Simulation summary

Compound & Symmetry & Case & lab value & Theory & Remark & Result \\
\hline
Al$_2$MoN$_2$Ti$_3$ & P3m1 & neutral missing nitrogen atom (VN) (next to 3 Mo and 3 Ti), 32 atoms per supercell, pure elements as reference & - & GGA-PBE & - & defect formation energy 2.13 eV \\
N$_3$PTa$_2$Ti$_2$ & I4/mmm & - & - & r2SCAN+rVV10 & - & density of states within about 0.4 eV of the Fermi level 0.495 states/eV per atom \\
CdCl2-type NiI2 & R-3m & sheet, 4 layers & NiI2 (R-3m): band gap = 1.76 eV (film, 2 layers, 2 K, scanning tunnelling spectroscopy) & PBE+D3(BJ) & not the ground state; doubtful: the gap is so narrow that the bands may be crossed or inverted & calculated band gap 0.06 eV \\
TiAl3-type Pd$_3$V & - & (1 0 0) slab, 5.7 Å thick film & - & WC & - & net moment 0.43 μB/atom \\
N$_2$SiZn & R3m & copper dopant on a zinc site (CuZn), site fraction 1/7 & - & GGA-PBE & doubtful & calculated widest gap near the Fermi level 0.233 eV \\
Fe$_2$Ni & C2/m & (1 0 0) slab, 6.1 Å thick film & - & r²SCAN & doubtful: it includes the strain energy of another functional's geometry & surface energy 2.16 J/m2 \\
Al$_2$AsGa$_3$P$_4$ & Cm & - & - & GGA-PBE & doubtful: it includes the strain energy of another functional's geometry & energy of formation -0.47 eV/atom \\
As$_4$Cd$_2$GeSi & I$\bar{4}$ & - & - & GGA-PBEsol & - & energy of formation -0.08 eV/atom \\
AlGaO$_3$ & R3c & (11$\bar{2}$0) slab, 4.9 Å thick film & - & vdW-DF & - & electron affinity 4.84 eV \\
Au$_2$Y$_3$ & - & film with its surfaces parallel to the (100) planes, ~8 Å thick, outermost Au replaced by Pt & - & GGA-PBEsol & - & density of states within about 0.2 eV of the Fermi level 1.064 states/eV per atom \\
RuSbS & P21/c & - & - & RPBE & - & calculated band gap 0.98 eV \\
NaTh$_3$ & Pm$\bar{3}$m & potassium dopant on a sodium site (KNa), site fraction 1/8 & - & GGA-PBEsol & doubtful & substitution energy 1.23 eV \\